Simulation summary

At the HSE06@PBE level, AlInSb2 [P-4m2] (+1.5% uniaxial strain along [001]) shows a calculated energy band gap of 1.26 eV.
At the DFT-r2SCAN level, Li2GaAlO4 [C2/m] (+2% biaxial strain in the (001) plane) shows a mean atomic volume of 8.6 Å^3/atom.
According to DFT-r2SCAN, SnZrGe2Si2N8 [Pm] has a calculated energy band gap of 2.23 eV.
According to DFT-HSE06, CoCl2 [P-3m1] has a magnetic moment of 1.00 μB per atom.
At the DFT-PBEsol level, Lu2CrN2O2 [P-6m2] (at 3 GPa) shows a density of electronic states g(E) within roughly 0.2 eV on either side of the Fermi level of 0.122 states/eV per atom, a spin polarization P close to the Fermi level of 6.64 % and a maximum site-projected spin moment of 1.538 Bohr magnetons.
According to DFT-PBE, Mo2Ga5 [P4/mbm] (+3.6% shear strain between [100] and [001]) has a density of electronic states g(E) within roughly 0.4 eV on either side of the Fermi level of 0.489 states/eV per atom, an elastic strain energy of 2.183 meV/atom and a shear stress of 1.326 GPa.
According to PBE0, Zr3Ge3N8 [R3] has a calculated energy band gap of 4.20 eV.
According to DFT-PBEsol, Cs2LiGaCl6 [P4/mmm] has a ΔEf of -1.65 eV atom⁻¹.
According to DFT (LDA), CoVTe4 [P-6m2] has a calculated energy band gap of 0.00 eV.
At the PET-OMat-S (machine-learned potential) level, MgCd [Fd-3m] (on the lattice of LiCd) (remark: without LO-TO splitting) shows a highest Γ-point phonon frequency of 259 cm-1.
According to EAM (force field), AuCu [Pm-3m] has a mean atomic volume of 14.5 Å^3/atom. In experiments on AuCu (P4/mmm), the volume is 14.39 Å³/atom (diffraction).
According to DFT-PBE, ordered Hf0.5Ti0.5N [P4/mmm] has a density of electronic states g(E) within roughly 0.2 eV on either side of the Fermi level of 0.399 states/eV per atom and an average band velocity magnitude at EF of 7.537 10⁵ m/s.
According to PBE+D3(BJ), SbVSe4 [P63/mmc] (-3.6% biaxial strain in the (0001) plane) has a lattice parameter a of 3.407 Å, a unit cell dimension c of 25.46 Å, a mass density of 6.340 g/cm3, a ⟨dNN⟩ of 2.635 Å, a shortest V nearest-neighbour distance of 2.497 Å and a distance from V to its farthest first-shell neighbor of 2.497 Å.
At the DFT-PBEsol level, ZrO2 [C2/m] (on the lattice of TiO2) shows a ⟨dNN⟩ of 1.902 Å and an average distance from the Zr site to its first coordination shell of 1.975 Å.
According to DFT-PBE, O1-NiO2 has a calculated energy band gap of 0.82 eV.
According to HSE06@PBE, GeSi5C6 [P3m1] has a calculated smallest direct gap of 4.146 eV.
According to PBE0, cubic CsPbBr3 [Pm-3m] (-2.4% uniaxial strain along [111], other dimensions held) has a calculated smallest direct gap of 2.832 eV.
At the DFT (LDA) level, a two-dimensional structure of MoS2 shows a valence band maximum below the vacuum level of 6.15 eV.
According to rigid-ion Morse (force field), BaCaSn2O6 [P4/mmm] has a Hill shear modulus of 89.58 GPa, a modulus of elasticity (Hill average) of 225.5 GPa, a single-crystal elastic constant C11 of 283.1 GPa, a single-crystal elastic constant C12 of 96.57 GPa, a single-crystal elastic constant C13 of 89.29 GPa and a single-crystal elastic constant C33 of 286.3 GPa.
At the revTPSS level, HfZr2CN2 [P3m1] (at 8 GPa) shows a total density of states (TDOS) at EF of 0.302 states/eV per atom.
At the DFT-PBEsol level, Ga4SbAs3 [P-43m] shows a K0 of 61 GPa.
At the DFT-PBE level, Ag5AuSn2 [Pmm2] shows a mean atomic volume of 19.4 Å^3/atom.
At the MACE-MPA-0 (machine-learned potential) level, Co2AuCu3Sn6 [P312] (+3.6% uniaxial strain along [11-20]) shows an elastic strain energy of 5.389 meV/atom and a uniaxial stress σ (positive in tension) of 2.479 GPa.
According to DFT-PBEsol, ordered Si2.5Ge0.5N4 [Cc] (-2.4% uniaxial strain along [100], other dimensions held) has an orientationally averaged effective hole mass (harmonic average) of 1.436 m_0, an elastic strain energy of 7.633 meV/atom and a uniaxial stress σ (positive in tension) of -9.257 GPa.
At the DFT-PBEsol level, a two-dimensional structure of Ge2CrWTe6 shows a density of electronic states g(E) within roughly 0.2 eV on either side of the Fermi level of 0.764 states/eV per atom, a spin polarization P close to the Fermi level of -4.37 % and a maximum site-projected spin moment of 2.910 Bohr magnetons.
At the DFT-r2SCAN level, MnAu [Pm-3m] (-0.5% uniaxial strain along [001]) shows a density of electronic states g(E) within roughly 0.4 eV on either side of the Fermi level of 0.375 states/eV per atom and a maximum site-projected spin moment of 4.158 Bohr magnetons. As measured, unstrained MnAu (phase not stated) has an ordered moment of 4.6 μB (for Mn, neutron diffraction).
According to DFT-r2SCAN, antiperovskite Sr3NSb has a mean atomic volume of 28.0 Å^3/atom.
At the DFT-PBE level, MnP-type PdSi (remark: doubtful: it includes the strain energy of another functional's geometry) shows a ΔEf of -0.52 eV atom⁻¹. Experiment gives it a formation enthalpy of -54 kJ/mol.
At the DFT-PBE level, ordered Ta0.5Nb0.5P [P3m1] shows a mean atomic volume of 19.6 Å^3/atom.
At the r2SCAN+rVV10 level, IrPt2Ni5Si8 [Pm] (+2.4% biaxial strain in the (001) plane, other dimensions held) shows a density of electronic states g(E) within roughly 0.4 eV on either side of the Fermi level of 0.262 states/eV per atom, an elastic strain energy of 19.66 meV/atom and a ⟨σ∥⟩ (tension positive) of 9.556 GPa.
At the DFT-PBE level, YAlO3 [R-3c] shows a mass density of 5.237 g/cm3, a ⟨dNN⟩ of 1.977 Å, a lattice parameter a of 5.311 Å, a unit cell dimension c of 12.76 Å and a shortest Al nearest-neighbor distance of 1.912 Å. Experiment gives YAlO3 (Pnma) a density of 5.37 g/cm³ (298 K, Ce-activated).
At the DFT-PBE level, A7 Sb (-2% biaxial strain in the (0001) plane) shows a mean atomic volume of 32.0 Å^3/atom. When unstrained Sb (R-3m) is measured, the volume is 29.96 Å³/atom (4 K, diffraction).